| crystal | symmetry | case | theory | remark | average volume per atom [Å³/atom] | observed |
|---|---|---|---|---|---|---|
| LaTlSeTe | P-6m2 | ε<sub>biax</sub> = -1.6% in the (0001) plane | vdW-DF-C09 | - | 33 | - |
| Mo6Co7 | R-3m | +1.6% uniaxial strain along [0001] | SevenNet-0 (machine-learned potential) | - | 13 | unstrained Mo6Co7 (R-3m): volume 12.90 Å³/atom (diffraction) |
| Ag | Fm-3m | +1.5% biaxial strain in the (111) plane | LAK | doubtful: the k-mesh, or the interpolation on it, may be too coarse | 20 | unstrained Ag (Fm-3m): volume 17.05 Å³/atom (293 K, diffraction) |
| rock-salt CdTe | Fm-3m | +0.75% biaxial strain in the (111) plane | vdW-DF3-opt2 | - | 28 | unstrained CdTe (F-43m): volume 34.01 Å³/atom (diffraction) |
| FeCo<sub>4</sub>Pt | F-43m | - | MACE-MPA-0 (machine-learned potential) | - | 12 | - |
| Li<sub>7</sub>Ni<sub>3</sub> | C2/m | - | N12 | - | 13 | - |
| Ru<sub>2</sub>BC<sub>3</sub> | Fmm2 | - | HSE12s | - | 9 | - |
| HfNbIr<sub>6</sub> | Fm-3m | - | r2SCAN | - | 15 | - |
| W<sub>6</sub>Si<sub>3</sub>C<sub>2</sub>N | P2 | ε<sub>biax</sub> = +0.5% in the (001) plane | r2SCAN | - | 13 | - |
| Mg<sub>2</sub>Pb<sub>3</sub>Se<sub>3</sub>S<sub>2</sub> | Imm2 | ε_[100] = +1.5%, uniaxial | HSE06 | - | 25 | - |
| In6N2P3Sb | Pm | +1% biaxial strain in the (010) plane | PBEsol | - | 23 | - |
| RuFeCoGa | P4/nmm | - | MACE-MPA-0 (machine-learned potential) | - | 13 | - |
| Zn2VSe4 | I-4 | +1.2% biaxial strain in the (001) plane | PBEsol | - | 23 | - |
| Mn<sub>2</sub>Co<sub>3</sub>Zn | P-3m1 | - | r2SCAN | - | 12 | - |
| BaSr<sub>2</sub>Hg<sub>4</sub> | Immm | ε<sub>biax</sub> = -1.5% in the (001) plane | r2SCAN | - | 33 | - |
| rock-salt SrO | - | - | r2SCAN | - | 17 | volume 17.19 Å³/atom (298 K, diffraction) |
| Ca4Ti3O10 | I4/mmm | at 20 GPa | MACE-MPA-0 (machine-learned potential) | - | 11 | - |
| Cs<sub>2</sub>BaF<sub>4</sub> | I4/mmm | - | PBEsol | - | 27 | - |
| BaTa<sub>4</sub>C<sub>6</sub> | P4/mmm | ε_[110] = +2%, uniaxial | r2SCAN | - | 15 | - |
| NiTaF<sub>6</sub> | P4/mmm | P4/mmm ordering, 33% unlike pairs | PBEsol | - | 16 | - |
| In4Al2N3P3 | P3m1 | - | PBEsol | - | 18 | - |
| Ti<sub>2</sub>CdI<sub>4</sub> | C2/m | ε<sub>biax</sub> = +1.6% in the (001) plane | PBEsol | - | 33 | - |
| Au3Mg4 | I4/mmm | - | PBEsol | - | 18 | - |
| AlAuB4 | P6/mmm | - | r2SCAN | - | 10 | - |